With HSEsol+SOC, we obtain for Fr2H3Rb (I4/mmm, #139) (biaxial ε∥ = -1%, (100) plane) a calculated minimum vertical band gap of 2.834 eV. With PBEsol, we obtain for Na3LuCl6 (R3) a frequency of the lowest Γ-point optical mode (negative values denote imaginary frequencies) of 73.04 1/cm, an average high-frequency dielectric constant of 2.722, a n_avg (long-wavelength limit, mean over directions) of 1.650 and a birefringence (ne − no) of 0.001. With CHGNet 0.3.0 (machine-learned potential), we obtain for zincblende aluminum nitride (under uniaxial strain of -3% in the [110] direction, other dimensions fixed) a strain energy per atom of 10.10 meV per atom and a tension-positive uniaxial stress of -9.747 GPa. Calculations on Cd4Se3Te (Pm-3m, #221) with r2SCAN yield an average DOS within approximately ±0.2 eV of the Fermi level of 0.219 states/eV per atom. With HSE06+D3, we obtain for nitrogen (P42/mnm, #136) (at 3 GPa) (remark: without LO-TO splitting) a top zone-centre optical mode of 2566 1/cm. When N2 (Pa-3) at ambient pressure is measured, the highest zone-centre phonon is 2328 cm⁻¹ (Raman). Calculations on CuAu-ordered AlGaN2 (at 7.5 GPa) with HSE06 yield a calculated minimum vertical band gap of 4.468 eV. Calculations on TiTaGaC (P-3m1) (on the lattice of HfTaGaC) with MACE-MPA-0 (machine-learned potential) yield a frequency of the lowest Γ-point optical mode (negative values denote imaginary frequencies) of 64.87 1/cm. Calculations on distrontium germanide (Fm-3m, #225) with DD-RSH-CAM yield a calculated band-gap energy of 0.79 eV.